cubic Laves phase Ir2Ho by LAK -> volume 18.1 Å³/atom [lab value: volume 17.60 Å³/atom (diffraction)]
Ta2NiS5 (Cmcm) by DFT-PBE -> formation energy -0.95 eV/atom
RbClO3 (R3m) by DFT (LDA) (remark: the highest polar mode's) -> TO phonon at Γ 936 cm⁻¹
orthorhombic WTe2 by HSEsol -> formation energy -0.17 eV/atom [lab value: formation enthalpy -38 kJ/mol, or -0.131 eV/atom (single crystal, 298.15 K, fluorine combustion calorimetry)]
B1 LiCl by vdW-DF2 -> elastic constant C33 49.9 GPa, elastic constant C44 25.9 GPa, elastic constant C66 25.9 GPa [lab value: C44 24.95 GPa (single crystal, 295 K)]
marcasite-type OsAs2 by HSE06+D3 -> lattice constant a 5.356 Å, lattice constant b 6.130 Å, lattice constant c 2.963 Å [lab value: a = 5.406, b = 6.175, c = 2.994 Å (298 K, diffraction, on the paper's own axes)]
Cr2N (P-31m) by rev-vdW-DF2 -> volume 9.5 Å³/atom [lab value: volume 9.97 Å³/atom (diffraction)]
CeRhAs (Pnma) by vdW-DF-cx -> magnetic moment 0.00 μB/atom